Within HISS, EuGe2-type barium disilicide is found to have a DOS near E_F (about ±0.2 eV) of 0.168 states/eV per atom and a ⟨v_F⟩ of 6.580 10⁵ m/s.
Within SOGGA, trigonal Ga2SbN2As [No. 156] is found to have a DOS near E_F (about ±0.2 eV) of 0.150 states/eV per atom.
Within MACE-MPA-0 (machine-learned potential), hexagonal Ni6BSi2 [No. 189] is found to have an average volume per atom of 10.3 Å³ per atom. As measured, it has a volume of 10.38 Å³/atom (diffraction).
Within SevenNet-l3i5 (machine-learned potential), tetragonal Mg3ZnS4 [No. 123] is found to have an average volume per atom of 17.6 Å³ per atom.